Computed values

- YScSb4 (Amm2), -3.6% biaxial strain in the (100) plane: PBE density of states within about 0.2 eV of the Fermi energy 0.563 states/eV per atom
- Mn3FeGe4 (R3, rhombohedral), at 4 GPa: r2SCAN magnetic moment per atom 1.1 μB per atom
- ZrTiBr3Cl3 (P31m, trigonal): r2SCAN+rVV10 magnetic moment per atom 0.0 μB per atom
- 1T-NbSe2: r2SCAN (remark: doubtful: it includes the strain energy of another functional's geometry) enthalpy of formation -0.9 eV per atom
- TaWC (C2/m, monoclinic), -3.6% biaxial strain in the (001) plane: PBE largest W–ligand distance in the first coordination shell 2.152 angstrom, perpendicular strain ε⊥ along the (001) normal 2.634 %
- NaLiAl2O4 (Pc, monoclinic): PBE harmonic mean of the directional hole effective masses 2.962 mₑ
- theta-TaN (P-6m2), +1.2% biaxial strain in the (0001) plane: PBEsol (remark: without LO-TO splitting) ω_max(Γ) 540 cm⁻¹
- Bi4AsTe4I (C2/m, monoclinic), +3% biaxial strain in the (100) plane: PBE+D3 computed bandgap 0.0 eV
- Pd2IrNiGe2 (P-6m2, hexagonal): r2SCAN density of states within about 0.2 eV of the Fermi energy 0.464 states/eV per atom
- WMo3O12, ultrathin sheet: PBEsol (remark: doubtful) VBM depth below vacuum 8.1 eV
- ZrNbN2 (P4/mmm, tetragonal), -1.5% biaxial strain in the (001) plane: revPBE density of states within about 0.2 eV of the Fermi energy 0.433 states/eV per atom, average Fermi velocity 8.461 10⁵ m/s, strain energy 10.97 meV atom⁻¹, half-trace of the in-plane stress tensor (compression negative) -10.18 GPa
- GeSi3 (P3m1), on the lattice of SnSi3: PET-MAD-S 1.6 (machine-learned potential) (remark: without LO-TO splitting) ω_max(Γ) 434 cm⁻¹; vs experiment: Si0.75Ge0.25 (diamond-type random alloy, Fd-3m): highest zone-centre phonon 502 cm⁻¹ (film, 300 K, Raman scattering)
- InGaO3 (R32), -1.5% biaxial strain in the (11-20) plane, other dimensions held: PBE nearest-neighbor distance averaged over all atoms 2.032 angstrom, min. Ga–1NN distance 1.976 angstrom, largest Ga–ligand distance in the first coordination shell 2.088 angstrom
- MgC6 (P6/mmm, hexagonal): PBE density of states within about 0.2 eV of the Fermi energy 0.086 states/eV per atom
- Sc2In2AlN5 (I4mm, tetragonal), +2.4% uniaxial strain along [001]: PET-OMat-S (machine-learned potential) atomic volume 12 A^3/atom
- CoPt2NiSi4 (Pm, monoclinic): SevenNet-l3i5 (machine-learned potential) atomic volume 14 A^3/atom
- ZrSiO4 (P21/c, monoclinic): r2SCAN enthalpy of formation -3.2 eV per atom; vs experiment: ZrSiO4 (phase not stated): formation enthalpy -2023.8 kJ/mol (298 K)
- 1T-PtSe2, -3% uniaxial strain along [1-100], other dimensions held: optB88-vdW (remark: doubtful: it relaxed to a cell whose proportions differ from the given one's by over 8%; without LO-TO splitting) ω_max(Γ) 221 cm⁻¹
- HfSi2 (Fm-3m): PBEsol atomic volume 20 A^3/atom; vs experiment: HfSi2 (Cmcm): volume 16.23 Å³/atom (diffraction)
- ScGaAl2N4 (Pm, monoclinic), +4.5% biaxial strain in the (010) plane: PBE (remark: doubtful) harmonic mean of the directional hole effective masses 1.267 mₑ
- TaRuC2 (P-6, hexagonal): revPBE density of states within about 0.4 eV of the Fermi energy 0.474 states/eV per atom
- VTiSi2 (Cmmm, orthorhombic): PBEsol density of states within about 0.2 eV of the Fermi energy 0.663 states/eV per atom, average Fermi velocity 3.285 10⁵ m/s
- EuZnAlP2 (P21/m, monoclinic), +0.75% uniaxial strain along [010]: PBE max. atomic spin moment ms 6.547 μB, tension-positive uniaxial stress 0.564 GPa
- Mn2ZnS3 (Immm, orthorhombic), +3% uniaxial strain along [001]: PBEsol (remark: not the ground state) magnetic moment per atom 1.4 μB per atom
- NbZr2TiO8 (C2/m, monoclinic): MACE-MPA-0 (machine-learned potential) enthalpy of formation -3.2 eV per atom
- GeSi7 (I-42m), -0.5% biaxial strain in the (001) plane: Tersoff (force field) strain energy 0.451 meV atom⁻¹, half-trace of the in-plane stress tensor (compression negative) -0.716 GPa
- HfVN2 (P4/mmm, tetragonal): SevenNet-0 (machine-learned potential) lowest ω_opt(Γ) (< 0 if imaginary) -213.6 cm⁻¹
- Ru2PtNi2Si10 (R3m, rhombohedral): PBEsol enthalpy of formation -0.4 eV per atom
- Ba4HfZr3O12 (Im-3m, cubic), +2% biaxial strain in the (001) plane: PBE conduction-band effective mass 0.48 mₑ
- HfWN2 (P-6m2, hexagonal): rSCAN density of states within about 0.2 eV of the Fermi energy 0.224 states/eV per atom, average Fermi velocity 2.727 10⁵ m/s
- BaAgBi (P63/mmc, hexagonal), at 0.5 GPa: PET-OMat-S (machine-learned potential) (remark: without LO-TO splitting) ω_max(Γ) 117 cm⁻¹
- Ga5P2As2Sb (R3m): SevenNet-0 (machine-learned potential) (remark: without LO-TO splitting) ω_max(Γ) 336 cm⁻¹